Simulation summary

Crystal & Space group & System & lab value & Theory & Remark & Result \\
\hline
PtCo$_{3}$Ge$_{2}$Si$_{2}$ & #38 & - & - & MACE-MPA-0 (machine-learned potential) & - & lowest ω$_{opt}$(Γ) (< 0 if imaginary) 78.53 cm^-1 \\
NbWCN & #156 & - & - & DFT-LDA & - & electronic density of states near the Fermi level (within about 0.2 eV) 0.147 states/eV per atom \\
Ag$_{2}$InSn intermetallic & #187 & +0.75% axial strain in the [0001] direction & - & GGA-PBE & - & a 3.308 angstrom; c 9.369 angstrom; ρ$_{calc}$ 8.401 g cm⁻³; mean distance to the closest neighbouring atom 2.999 angstrom; minimum first-shell distance around Ag 2.977 angstrom; distance from silver to the furthest atom in its first coordination sphere 3.308 angstrom \\
manganese indium oxide MnIn$_{2}$O$_{4}$ & #227 & under biaxial strain of -0.75% in the (001) plane & - & AM05+U & - & magnetization M 0.0 μ_B/atom \\
indium gallium telluride InGaTe$_{2}$ & #140 & at 4 GPa, starting from the P4/ncc structure & - & GGA-PBE & - & H − H(I222) -44.60 meV/atom \\
NbSi$_{5}$C$_{3}$Ge$_{3}$ & #156 & - & - & rSCAN & - & electronic density of states near the Fermi level (within about 0.4 eV) 0.277 states/eV per atom \\
CdZn$_{3}$SSe$_{3}$ & #160 & - & - & GGA-PBEsol & - & computed bandgap 1.1 eV \\
WGeSi & #107 & - & - & r2SCAN meta-GGA & - & ΔH$_{f}$ -0.1 eV per atom \\
Mo$_{4}$SSe$_{7}$ & #6 & under biaxial strain of +1.5% in the (001) plane & - & GFN1-xTB (tight binding) & doubtful: it relaxed to a cell whose proportions differ from the given one's by over 8% & atomic volume 20 Å³/atom \\
KF (potassium fluoride) & #225 & - & volume = 19.11 Å³/atom (diffraction) & r2SCAN meta-GGA & - & atomic volume 19 Å³/atom \\
4H-silicon carbide & #186 & under biaxial strain of +0.8% in the (11$\bar{2}$0) plane & unstrained SiC (R3m): volume = 10.33 Å³/atom (diffraction) & EDIP (force field) & - & atomic volume 10 Å³/atom \\
PbCd$_{3}$Se$_{2}$Te$_{2}$ & #6 & - & - & SCAN & doubtful: it includes the strain energy of another functional's geometry & ΔH$_{f}$ -0.5 eV per atom \\
SnSiO$_{4}$ & #3 & +1% axial strain in the [010] direction & - & PBEsol+D3 & - & m$_{h}$* (harmonic average over directions) 4.342 mₑ \\
Mg$_{3}$SnSi$_{2}$N$_{6}$ & #157 & ε$_{biax}$ = +2% in the (11$\bar{2}$0) plane, all other strains zero & - & GGA-PBE & - & mean distance to the closest neighbouring atom 1.870 angstrom; minimum first-shell distance around Sn 2.017 angstrom; distance from tin to the furthest atom in its first coordination sphere 2.280 angstrom \\
gallium aluminum arsenide GaAlAs$_{2}$ & #8 & under biaxial strain of +1.6% in the (100) plane & - & GGA-PBEsol & doubtful & m$_{e}$* 0.17 mₑ \\
Ru$_{3}$Pt intermetallic & #221 & - & - & GGA-PBE & - & electronic density of states near the Fermi level (within about 0.2 eV) 0.974 states/eV per atom; ⟨v$_{F}$⟩ 6.223 10⁵ m/s \\
ZrSi2O6 & C222 & at 4.5 GPa & - & HSE06@PBE & - & computed bandgap 6.8 eV \\
scandium tin oxide Sc$_{2}$Sn$_{2}$O$_{7}$ & #227 & - & - & GGA-PBEsol & - & atomic volume 12 Å³/atom \\
BiSb3Se2Te4 & R3m & - & - & PET-OMat-S+D3(BJ) (machine-learned potential) & - & lowest ω$_{opt}$(Γ) (< 0 if imaginary) 20.89 cm^-1 \\
bismuth ruthenium oxide BiRuO$_{3}$ & #161 & ε$_{biax}$ = +3% in the (0001) plane, all other strains zero & - & GGA-PBEsol & - & mean distance to the closest neighbouring atom 2.145 angstrom; minimum first-shell distance around Ru 2.073 angstrom; distance from ruthenium to the furthest atom in its first coordination sphere 2.097 angstrom \\
MoRh intermetallic & #123 & - & - & r2SCAN meta-GGA & - & atomic volume 14 Å³/atom \\
Zr2PtNiSi4 & Pm & - & - & PET-OMat-S (machine-learned potential) & - & bulk modulus B$_{0}$ 145 GPa \\
wurtzite GaP & P63mc & - & GaP (F-43m): volume = 20.24 Å³/atom (diffraction) & GFN1-xTB (tight binding) & - & atomic volume 23 Å³/atom \\
scandium yttrium oxide ScYO$_{3}$ & #156 & - & - & GGA-PBEsol & - & ΔH$_{f}$ -3.6 eV per atom \\
Ba$_{2}$SbI & #123 & - & - & PET-OMAD-S (machine-learned potential) & - & lowest ω$_{opt}$(Γ) (< 0 if imaginary) 28.57 cm^-1 \\
ZnPb & P-6m2 & on the lattice of CdPb & - & GGA-PBEsol & - & electronic density of states near the Fermi level (within about 0.2 eV) 0.471 states/eV per atom \\
CoTa$_{2}$O$_{6}$ (cobalt tantalate) & #136 & +1.5% axial strain in the [100] direction & unstrained CoTa2O6 (P42/mnm): volume = 11.43 Å³/atom (diffraction) & GGA-PBEsol & - & atomic volume 11 Å³/atom \\
HfGe$_{2}$SiO$_{8}$ & #12 & - & - & r2SCAN meta-GGA & - & atomic volume 10 Å³/atom \\
ZrTi3S8 & C222 & - & - & r2SCAN meta-GGA & - & a 6.919 angstrom; unit-cell edge length b 10.55 angstrom; c 6.927 angstrom; ρ$_{calc}$ 3.226 g cm⁻³; mean distance to the closest neighbouring atom 2.414 angstrom; minimum first-shell distance around Zr 2.517 angstrom \\
Ga3PAsSb & Imm2 & - & - & GGA-PBEsol & - & atomic volume 24 Å³/atom \\
YHfFe$_{4}$ intermetallic & #216 & keeping the ScHfFe$_{4}$ lattice & - & GGA-PBEsol & - & electronic density of states near the Fermi level (within about 0.2 eV) 0.861 states/eV per atom; spin polarisation near the Fermi level 13.97 %; max. atomic spin moment m$_{s}$ 1.586 μ_B \\
tungsten molybdenum selenide W$_{2}$MoSe$_{9}$ & #164 & - & - & GGA-PBEsol & - & atomic volume 29 Å³/atom \\